DFT results

* monoclinic V2O3, start: r²SCAN+U: G0W0 from r²SCAN+U band gap by G0W0 from r2SCAN+U 1.14 eV, least direct gap within one spin by G0W0 from r2SCAN+U 1.24 eV, splitting of the conduction edge between the spins by G0W0 from r2SCAN+U 0.00 eV, splitting of the valence edge between the spins by G0W0 from r2SCAN+U 0.00 eV [observed: optical gap = 0.66 eV (monoclinic, low-temperature insulating phase)]
* ZrTi2N (space group Cmmm): the RPA on formation and cohesion (on r²SCAN's orbitals) cohesive energy by the RPA 5.99 eV per atom
* tetragonal La2Co2Ag (space group P4/mbm, tetragonal), double counting: fixed, bands: r2scan, kelvin: 600: r²SCAN+DMFT at 600 K with a fixed double counting magnetic ions' share of the states at the poorer edge of the gap by DMFT, taken as 0 if there is no gap or a wide band sets it 0.00 %
* hexagonal ZrFe3Ge2 (space group P6_3/mmc, hexagonal), (10-13) face: DFT (r2SCAN) work function 4.5 eV
* orthorhombic Rb2LiNbSe4 (space group Fddd, orthorhombic): r²SCAN+rVV10 density 3.86 g/cm³, energy above competing phases 23 meV/atom, cohesive energy 3.88 eV/atom
* monoclinic TiNb2C2 (space group C2/c, monoclinic): PBEsol+DMFT at 600 K with a fixed double counting magnetic ions' share of the states at the poorer edge of the gap by DMFT, taken as 0 if there is no gap or a wide band sets it 0.00 %
* monoclinic SnSi2O6 (space group C2/c, monoclinic): DFT (r2SCAN) bulk modulus 109 GPa
* cubic Ho4AsS3 (space group Pm-3m, cubic): DFT (r2SCAN) shear modulus 58 GPa, Young's modulus 147 GPa
* tetragonal CuZn2AlS4 (space group I-42m, tetragonal), (001) face: DFT (r2SCAN) surface energy 0.8 J/m2
* orthorhombic Mg2ZnS3 (space group Cmc2_1, orthorhombic): r²SCAN+rVV10 shear modulus 24 GPa, Young's modulus 63 GPa
* CaBe2Ge2-type SrPd2Sb2, (103) face: DFT (r2SCAN) surface energy 0.7 J/m2
* tetragonal MgAl2Te4 (space group I-4, tetragonal): DFT (r2SCAN) density 4.24 g/cm³, energy above competing phases -12 meV/atom, cohesive energy 3.28 eV/atom
* GdMnO3 (space group Pnma): r²SCAN+U volume 12 Å³/atom [observed: volume = 11.59 Å³/atom (diffraction)]
* double perovskite Sr2CuTeO6, (301) face: DFT (r2SCAN) surface energy 1.2 J/m2
* hilgardite-1A (Ca2B5O9Cl·H2O) (space group P1): DFT (r2SCAN) magnetic moment 0.0 μB/atom
* rocksalt GaP (space group Fm-3m, cubic): DFT (r2SCAN) volume 17 Å³/atom [observed: GaP (F-43m): volume = 20.24 Å³/atom (diffraction)]
* scheelite-type LiBiF4: r²SCAN+rVV10 density 6.31 g/cm³, energy above competing phases 11 meV/atom, cohesive energy 4.12 eV/atom
* half-Heusler TiNiSb: DFT (r2SCAN) density 7.32 g/cm³, energy above competing phases 52 meV/atom, cohesive energy 4.52 eV/atom, states at Fermi level 0.73 per eV per atom
* orthorhombic CsMnCrF6 (space group Imma, orthorhombic): the RPA on the spins' coupling (on r²SCAN+U's orbitals) lead of parallel spins by the RPA -6 meV per magnetic atom
* monoclinic SrMn4O8 (space group C2/m, monoclinic): r²SCAN+U volume 14 Å³/atom
* orthorhombic CaSbF5 (space group Pbcm, orthorhombic): DFT (r2SCAN) calculated band gap 5.3 eV
* tetragonal Ga2SbP (space group I-42d, tetragonal): DFT (r2SCAN) density 5.03 g/cm³, energy above competing phases 37 meV/atom, cohesive energy 3.25 eV/atom
* monoclinic InIrO4 (space group P2_1/c, monoclinic): DFT (r2SCAN) formation energy -1.2 eV/atom
* trigonal ZrGe2O6 (space group P-31m, trigonal): hybrid DFT (HSE06) calculated least direct gap 5.50 eV